* Ti₂ZrSe₄Te₂ [P3̄m1, no. 164]: r2SCAN+D3(BJ) volume 25 Å^3/atom
* Ba3CaHf2O8 [P-3m1]: TPSS (remark: doubtful) directional harmonic mean hole mass ⟨1/mh*⟩⁻¹ 1.731 mₑ
* Mo₅Ge₃ [I4/mcm, no. 140]: PET-OMat-S (machine-learned potential) volume 15 Å^3/atom
* Cu₂ZrSe₂Te [Imm2, no. 44]: PET-MAD-S 1.6 (machine-learned potential) (remark: without LO-TO splitting) highest phonon wavenumber at q = 0 (without LO–TO splitting) 271 cm^-1
* Ni₃RhPt₄ [I4/mmm, no. 139]: PBEsol crystal density 16.59 g/cm^3, average distance from each atom to its closest neighbor 2.647 Å, lattice parameter a 5.353 Å, lattice parameter c 7.401 Å, Rh-site bond length averaged over the 12 nearest neighbours 2.657 Å
* Zn₇S₃Se₄ [Imm2, no. 44], +1% isotropic strain within the (001) plane: MACE-MPA-0+D3(BJ) (machine-learned potential) volume 21 Å^3/atom
* C₆H₄N₂Se [P2₁/c, no. 14]: rev-vdW-DF2 (remark: doubtful) directional harmonic mean hole mass ⟨1/mh*⟩⁻¹ 3.685 mₑ
* ordered ZnS₀.₅Se₀.₅ [R3m, no. 160], under 4.5 GPa: WC theoretical smallest valence-to-conduction band gap at the same k-point 1.505 eV
* Ta₂O₅ [Cmmm, no. 65]: r2SCAN volume 14 Å^3/atom [experiment: Ta2O5 (Pmmm): volume 12.73 Å³/atom (diffraction)]
* WHf₂SSe₅ [Cm, no. 8]: r2SCAN+D3(BJ) W-site bond length averaged over the 6 nearest neighbours 2.554 Å
* SrCaAu₂Ga₂ [P3̄m1, no. 164], uniaxial [0001] strain of -1%: r2SCAN elastic strain energy 0.424 meV per atom, uniaxial stress σ (positive in tension) -0.381 GPa
* Lu₃Si₇ [Cmmm, no. 65]: r2SCAN bulk modulus B 91 GPa
* BaPtN [P4₂/mmc, no. 131]: LDA density of electronic states g(E) within roughly 0.2 eV on either side of the Fermi level 0.280 states/eV per atom, isotropic shear modulus μ (Hill approximation) 49.78 GPa, Young's modulus (Voigt–Reuss–Hill average) 130.7 GPa, elastic stiffness constant C11 296.4 GPa, elastic stiffness constant C12 63.22 GPa, elastic stiffness constant C13 61.07 GPa
* Pb₃ZnSSe₃ [Amm2, no. 38], under 1.5 GPa: HSE06 lattice parameter a 4.203 Å, b 11.44 Å, lattice parameter c 8.946 Å, crystal density 7.381 g/cm^3, average distance from each atom to its closest neighbor 2.651 Å, shortest Pb–neighbor distance in the first coordination shell 2.743 Å
* FeNiCu₂ [P4mm, no. 99]: PBEsol orbital moment of the most magnetic element 0.061 μ_B
* La4PtO8 [Cmmm], at 6 GPa: PBEsol (remark: doubtful: two programs disagree under PBEsol) directional harmonic mean hole mass ⟨1/mh*⟩⁻¹ 6.090 mₑ
* UNi₂B₂C [I4/mmm, no. 139], uniaxial [110] strain of +0.75%: BEEF-vdW density of electronic states g(E) within roughly 0.4 eV on either side of the Fermi level 0.950 states/eV per atom, highest spin moment of any atom 1.525 μ_B
* FeCo₃Ni [P2₁/m, no. 11]: MACE-MPA-0 (machine-learned potential) bulk modulus B 174 GPa
* HfGeO₄ [I4̄m2, no. 119]: HSE06 theoretical electronic band gap 4.8 eV
* Sr4SeTe3 [Cmmm], on the lattice of Ca4SeTe3: HSE06 theoretical electronic band gap 1.9 eV
* Kr [Fm3̄m, no. 225]: rVV10 theoretical smallest valence-to-conduction band gap at the same k-point 6.751 eV [experiment: Kr (solid, Fm-3m): band gap 11.6 eV (single crystal)]
* LaCr₂SiGeC [P4mm, no. 99]: HSE06 net magnetization 0.7 μB/atom
* La₂Ni₂Au [Cmmm, no. 65], -2.4% isotropic strain within the (001) plane: r2SCAN density of electronic states g(E) within roughly 0.2 eV on either side of the Fermi level 0.768 states/eV per atom, elastic strain energy 9.441 meV per atom, ⟨σ∥⟩ (tension positive) -3.045 GPa
* D022 TaPd3 [I4/mmm]: EAM (force field) volume 16 Å^3/atom [experiment: volume 15.01 Å³/atom (diffraction)]